Simulation summary

Task: estimate the LDA result for Ti2CS (P6_3/mmc, #194) (remark: doubtful: it includes the strain energy of another functional's geometry).
Answer: energy of formation -1.47 eV/atom

Q: What does PBE+D3(BJ) give for BaZn (Pm-3m, #221)?
A: The energy of formation is -0.15 eV/atom.

Q: What does GGA-PBEsol give for TiAgCuW (P4mm, #99)?
A: The energy of formation is 0.12 eV/atom.

Q: What does GGA-PBEsol give for CsAu3Se2 (P-3m1, #164)?
A: The energy of formation is -0.40 eV/atom.

Q: What does PET-OMat-S (machine-learned potential) give for HfTiB2 (P4/mmm, #123)?
A: The energy of formation is -0.34 eV/atom.

Task: estimate the MS2 result for InAlN2 (P3m1, #156) (remark: doubtful: it includes the strain energy of another functional's geometry).
Answer: energy of formation -0.60 eV/atom

Q: What does PET-OMat-S (machine-learned potential) give for MgPb3Se4 (Pm-3m, #221)?
A: The energy of formation is -0.65 eV/atom.

Task: estimate the GGA-PBE result for InAuPdCu (P3m1).
Answer: energy of formation -0.08 eV/atom

Q: What does r2SCAN+SOC give for HfVNbN3 (I4mm, #107) (remark: doubtful: it includes the strain energy of another functional's geometry)?
A: The energy of formation is -1.39 eV/atom.

Task: estimate the LDA result for γ-molybdenum monocarbide (P-6m2, #187).
Answer: energy of formation -0.24 eV/atom
In the lab, it shows a formation enthalpy of -8.4 kJ/mol (simple hexagonal, 298 K).

Task: estimate the LAK result for vacancy-ordered double perovskite cesium hexachlorotungstate(IV) (Fm-3m, #225) (remark: doubtful: it includes the strain energy of another functional's geometry).
Answer: energy of formation -1.67 eV/atom
In the lab, it shows a formation enthalpy of -1446 kJ/mol, or -1.665 eV/atom (298 K, combustion calorimetry).

Task: estimate the GGA-PBEsol result for LaRh2B2C (I4/mmm, #139).
Answer: energy of formation -0.61 eV/atom

Q: What does r2SCAN+rVV10 give for B2PN (Cm, #8) (remark: doubtful: it includes the strain energy of another functional's geometry)?
A: The energy of formation is -0.40 eV/atom.

Q: What does revTPSS give for CaPd2As2 (I4/mmm, #139) (remark: doubtful: it includes the strain energy of another functional's geometry)?
A: The energy of formation is -0.73 eV/atom.

Q: What does SevenNet-0 (machine-learned potential) give for Hf2CN (R3m)?
A: The energy of formation is -1.09 eV/atom.

Q: What does r²SCAN give for TaP (P63/mmc)?
A: The energy of formation is -0.92 eV/atom.

Q: What does GGA-PBEsol give for WMoGe (R3m, #160)?
A: The energy of formation is 0.25 eV/atom.

Q: What does GGA-PBEsol give for Ta3TiC4 (Pm-3m, #221)?
A: The energy of formation is -0.78 eV/atom.

Q: What does MACE-MPA-0 (machine-learned potential) give for MoPt (Pmma)?
A: The energy of formation is -0.33 eV/atom.

Task: estimate the AM05 result for MoSiC2 (P-4m2) (remark: doubtful: it includes the strain energy of another functional's geometry).
Answer: energy of formation 0.44 eV/atom

Q: What does PET-OMat-S (machine-learned potential) give for AgCuTi (P3m1, #156)?
A: The energy of formation is 0.09 eV/atom.

Q: What does PET-MAD-S 1.6 (machine-learned potential) give for L12 NbRh3?
A: The energy of formation is -0.58 eV/atom.

Task: estimate the LDA result for Ti2MoRu (P4/mmm, #123).
Answer: energy of formation -0.42 eV/atom

Q: What does GGA-PBEsol give for HfZr2TiN4 (I-4m2, #119)?
A: The energy of formation is -1.88 eV/atom.

Q: What does GGA-PBEsol give for AuCu3-type YSn3 (Pm-3m, #221)?
A: The energy of formation is -0.52 eV/atom.
In the lab, it shows a formation enthalpy of -209.2 kJ/mol, or -0.5421 eV/atom (calorimetry).

Q: What does PET-OMat-S (machine-learned potential) give for InAl2NAs2 (I-4m2, #119)?
A: The energy of formation is -0.35 eV/atom.

Task: estimate the GGA-PBEsol result for Ti2RuCu (P4mm, #99).
Answer: energy of formation -0.20 eV/atom

Q: What does GGA-PBEsol give for BaAlGe (I41md)?
A: The energy of formation is -0.44 eV/atom.

Task: estimate the GGA-PBEsol result for LaAlGe (P4/nmm).
Answer: energy of formation -0.54 eV/atom

Task: estimate the r²SCAN result for ZrTaNb2N4 (P4mm, #99).
Answer: energy of formation -1.30 eV/atom

Q: What does PET-MAD-S 1.6 (machine-learned potential) give for Ta2NbCN2 (P-6m2, #187)?
A: The energy of formation is -1.07 eV/atom.

Task: estimate the GGA-PBEsol result for GaAl2As2Sb (I-4m2).
Answer: energy of formation -0.25 eV/atom